Simulation summary

InGaSTe (P-3m1) by HSE06+D3(BJ) → lowest ω_opt(Γ) (< 0 if imaginary) 24.47 cm-1
Mg5S4Te (I-4m2), +1% biaxial strain in the (001) plane by r²SCAN → lattice parameter along the a axis 4.182 Å, unit-cell edge length c 28.27 Å, ρ 2.535 g/cm³, nearest-neighbor distance averaged over all atoms 2.501 Å, minimum distance from S to its nearest neighbors 2.471 Å, distance from sulfur to the furthest atom in its first coordination sphere 2.486 Å
Zr3GeO8 (I-42m), +0.75% shear, axes [001] and [110] by GGA-PBEsol (remark: without LO-TO splitting) → highest optical phonon frequency at Γ 736 cm-1
barium metatantalate (P-31m), -1.5% biaxial strain parallel to (11-20) by GGA-PBEsol → elastic strain energy 2.792 meV per atom, mean in-plane stress (negative in compression) -1.936 GPa
ordered RbSr0.5Ca0.5As (P-4m2) by SevenNet-l3i5 (machine-learned potential) → average volume per atom 38 Å3/atom
MgCd4S5 (I-4) by HSE → m_e* 0.20 mₑ
Ni5SiP (P4/mmm) by MACE-MPA-0 (machine-learned potential) → bulk elastic modulus 197 GPa
CaGeP2O8 (C2/m) by GGA-PBEsol → bulk elastic modulus 86 GPa
CdLa2VO6 (R-3) by HSE → net magnetic moment μ 0.1 μ_B/atom
ScGa2AlN4 (Pmm2) by r²SCAN → theoretical E_g 2.9 eV
K2RhO2F (P-3m1) by HSE → theoretical min. direct gap 3.701 eV
Al2SSe2 (C2/m) by GGA-PBEsol → lowest ω_opt(Γ) (< 0 if imaginary) 70.26 cm-1
Sn6SiC (P3m1) by GGA-PBEsol → density of states N(E) averaged over approximately E_F ± 0.2 eV 0.316 states/eV per atom, G_Hill 21.10 GPa, isotropic Young's modulus in the Voigt–Reuss–Hill (VRH) scheme 55.69 GPa, elastic stiffness constant C11 72.41 GPa, elastic stiffness constant C12 40.10 GPa, elastic stiffness constant C13 33.02 GPa
PtAgCu2 (P2/m) by BLYP → density of states N(E) averaged over approximately E_F ± 0.2 eV 0.349 states/eV per atom, Fermi velocity averaged over the Fermi surface 7.287 10⁵ m/s
osmium tetroxide (I-42m), at p = 8 GPa by PET-OMat-S+D3(BJ) (machine-learned potential) → lowest ω_opt(Γ) (< 0 if imaginary) 178.5 cm-1
SrCaPtAl (R3m) by GGA-PBEsol → enthalpy of formation -0.6 eV atom⁻¹
BaLaZr2O6 (P4/mmm), constrained to the BaLaTi2O6 lattice by HSE → density of states N(E) averaged over approximately E_F ± 0.2 eV 0.231 states/eV per atom
tellurium trioxide (R-3c), +1.6% [0001] uniaxial strain, lateral dimensions fixed by evGW@r2SCAN → theoretical E_g 3.8 eV [expt.: unstrained TeO3 (R-3c): band gap 3.1 eV (reanalysis of a published diffuse reflectance spectrum)]
WSn2S5Te (P3m1) by HSE06+D3(BJ) → average volume per atom 20 Å3/atom
MgLu2CoO6 (R-3) by r²SCAN → lattice parameter along the a axis 5.372 Å, unit-cell edge length c 12.58 Å, ρ 8.385 g/cm³, nearest-neighbor distance averaged over all atoms 1.941 Å
PdNiSi2 (Pmn21) by MACE-MPA-0 (machine-learned potential) → average volume per atom 13 Å3/atom
In3GaAsPSb2 (Cm) by PET-OMat-S+D3(BJ) (machine-learned potential) → enthalpy of formation -0.1 eV atom⁻¹
Sn3Si4Ge2C3 (Cm) by optB86b-vdW (remark: doubtful: it includes the strain energy of another functional's geometry) → enthalpy of formation 0.4 eV atom⁻¹
ordered Mg0.5Cd0.5Se (R3m) by WC → total-energy difference E − E_P-4m2 0.27 meV per atom